{"compound": "Ga2AlN3", "space_group": "Cm", "system": "-1.5% uniaxial strain along [100]", "method": "HSE06@PBE", "computed band gap [eV]": 3.9, "experiment": "Ga2AlN3 (alloy, P63mc): band gap 4.09 eV (film, photoluminescence peak)"}
{"compound": "Zr2SeTe3", "space_group": "Pm", "system": "on the lattice of Mo2SeTe3", "method": "SCAN", "computed band gap [eV]": 0.0}
{"compound": "Pb5STe4", "space_group": "I4/mmm", "system": "+1.5% biaxial strain in the (001) plane", "method": "hybrid DFT (HSE06)", "computed band gap [eV]": 1.0}
{"compound": "ScInGa2O6", "space_group": "P3m1", "system": "+0.5% biaxial strain in the (0001) plane", "method": "DFT (PBEsol)", "computed band gap [eV]": 1.9}